- ScBN2 [P3m1]: HSE06 hybrid DFT theoretical energy band gap 3.13 eV
- Ta2Rh2GaAl [Amm2]: HSE06 hybrid DFT theoretical energy band gap 0.00 eV
- Fe2Rh6B (111) [Fm-3m], 4.5-Å-thick slab: HSE06 hybrid DFT theoretical energy band gap 0.00 eV
- Mg2MnNi3 (10-10) [P63/mmc], 4.2-Å-thick slab: PBEsol+DMFT theoretical energy band gap 0.00 eV
- FrCdI3 [C2/m]: mBEEF theoretical energy band gap 3.56 eV
- Sc3Zr2N4 [R-3m], (10-11) surface, 5.5 Å film: HISS theoretical energy band gap 0.00 eV
- inverse perovskite Ba3PbO: DFT-LDA theoretical energy band gap 0.00 eV
- Zr2ZnAl, (100) thin film, thickness ≈ 11 Å, indexed as {110} in the underlying tetragonal cell, Tl substituted for the outermost Al: GGA-PBEsol theoretical energy band gap 0.00 eV
- YBiV2O8 (100) [I-4m2], 7.2-Å-thick slab: HSE12+SOC theoretical energy band gap 4.79 eV [measured: bulk Bi0.5Y0.5VO4 (alloy, I41/amd): band gap 2.7 eV (diffuse reflectance onset)]
- Sr2Cu3Al6 [P-62m], (10-10) surface, 13.4 Å film: HSE06 hybrid DFT theoretical energy band gap 0.00 eV
- NaPbIrH6 [F-43m], (110) surface, 10.4 Å film: GGA-PBEsol theoretical energy band gap 2.01 eV
- scandium(III) iodide [R-3]: HSE06+D3 theoretical energy band gap 3.21 eV
- Al7InB2N4As6 [Pm]: GGA-PBEsol theoretical energy band gap 0.00 eV
- MgScIr2Ga2 [P-3m1], (11-20) surface, 6.5 Å film: HSE12 theoretical energy band gap 0.00 eV
- Sb4STe5 [C2/m], two-dimensional (2D) nanosheet, N = 2 layers: HSE06+D3 theoretical energy band gap 0.70 eV
- Pt6Ag5 (100) [C2/m], 7.4-Å-thick slab: HSE06 hybrid DFT theoretical energy band gap 0.00 eV
- ScCuOS (101) [P4/nmm], 6.6-Å-thick slab: HSE06 hybrid DFT (remark: doubtful: the cells may differ in a second way, such as a distortion that only some of them made, so their differences needn't come from the stated change) theoretical energy band gap 2.14 eV
- TaPd5Zn4 [P4/mmm], (110) surface, 8.0 Å film: r2SCAN+SOC theoretical energy band gap 0.00 eV
- CoGaGe [F-43m], (110) surface, 11.8 Å film: HSE06 hybrid DFT theoretical energy band gap 0.00 eV
- BaFeNiP2O8 [R3]: GGA-PBEsol theoretical energy band gap 0.00 eV
- Sr2LaTe3 [P-3m1]: r2SCAN meta-GGA theoretical energy band gap 0.00 eV
- MgSc5Ir4 (110) [P4/mmm], 4.4-Å-thick slab: HSE06 hybrid DFT theoretical energy band gap 0.00 eV
- AgTl3Te2 [P21/c], (100) surface, 9.9 Å film: HSE06 hybrid DFT theoretical energy band gap 1.14 eV
- Ge2SbTe3 [P21/m]: HSE06 hybrid DFT theoretical energy band gap 0.00 eV